PBE predicts that ordered Al$_{0.5}$Ga$_{0.5}$Sb [#115] (remark: doubtful) has an effective mass of electrons of 0.03 m_e.

GFN1-xTB (tight binding) predicts that ordered Si$_{0.5}$Ge$_{0.5}$ [#156] (+3% biaxial strain in (0001), no Poisson relaxation) (remark: without LO-TO splitting) has a highest Γ-point phonon frequency of 374 1/cm. Experimentally, Si0.5Ge0.5 (diamond-type random alloy, Fd-3m) has a highest zone-centre phonon of 490 cm⁻¹ (film, 300 K, Raman scattering).

r2SCAN predicts that C40 chromium disilicide (ε_[0001] = -1.2%, uniaxial) has a hole eff. mass (directional harmonic avg.) of 1.140 m_e, a strain energy per atom of 2.205 meV atom⁻¹ and a uniaxial stress (+ tensile, − compressive) of -5.136 GPa. In experiments on unstrained CrSi2 (C40, P6222), the hole mass is 3.2 m_e (density-of-states).

PBE+U predicts that Fe2TaNbO8 [Imm2] has a V/N of 11.5 A^3/atom.

r2SCAN predicts that LaYAl2O6 [P4/mmm] (remark: without LO-TO splitting) has a highest Γ-point phonon frequency of 803 1/cm.

LDA predicts that Ru$_2$B$_3$ [#194] (biaxially strained by -0.5% in the (0001) plane) has a V/N of 9.1 A^3/atom. Experimentally, unstrained Ru2B3 (P63/mmc) has a volume of 9.36 Å³/atom (diffraction).

PBE gives defect chalcopyrite cadmium indium telluride [#82] (ε_[001] = +1.6%, uniaxial) a theoretical direct gap E$_g$,dir of 0.860 eV. Measurements on unstrained CdIn2Te4 (I-4) find a smallest direct gap of 1.25 eV (293 K, unpolarized, optical absorption).

PET-OMat-S (machine-learned potential) predicts that SrCaAsCl [#47] has a formation enthalpy of -1.65 eV atom⁻¹.

LDA gives ScTaO4 [Pnc2] (remark: doubtful: it includes the strain energy of another functional's geometry) a formation enthalpy of -3.57 eV atom⁻¹.

PBEsol gives AgInV$_2$O$_6$ [#123] (external pressure of 4 GPa) (remark: doubtful) a net magnetic moment μ of 0.06 μB/atom.

PBE0@PBE gives ordered In$_{0.25}$Ga$_{0.75}$Te [#156] (ε_[1-100] = +1%, uniaxial) a theoretical energy gap of 1.28 eV.

MACE-MPA-0 (machine-learned potential) predicts that ordered HfS$_{1.5}$Se$_{0.5}$ [#44] has a formation enthalpy of -1.51 eV atom⁻¹.

PBEsol predicts that Ag$_2$In [#194] has a density of 9.926 g/cm³, a mean distance to the closest neighbouring atom of 2.772 angstrom, a lattice parameter a of 4.727 angstrom, a unit-cell edge length c of 5.716 angstrom and a mean first-shell distance ⟨R⟩ for the Ag site of 3.003 angstrom.

PBE gives NaLaHf$_2$O$_6$ [#38] (starting from the monoclinic Cm structure) a formation enthalpy of -3.28 eV atom⁻¹.

B3PW91 gives InS (indium(II) sulfide) [#187] (biaxially strained by +1.5% in the (0001) plane) a theoretical direct gap E$_g$,dir of 1.583 eV. When unstrained InS (Pnnm) is measured, the smallest direct gap is 2.44 eV (single crystal, 300 K, optical measurements).

PBE+D3(BJ) predicts that CaCdCl$_4$ [#12] has a lowest zone-centre optic mode frequency (negative when imaginary) of 54.70 1/cm.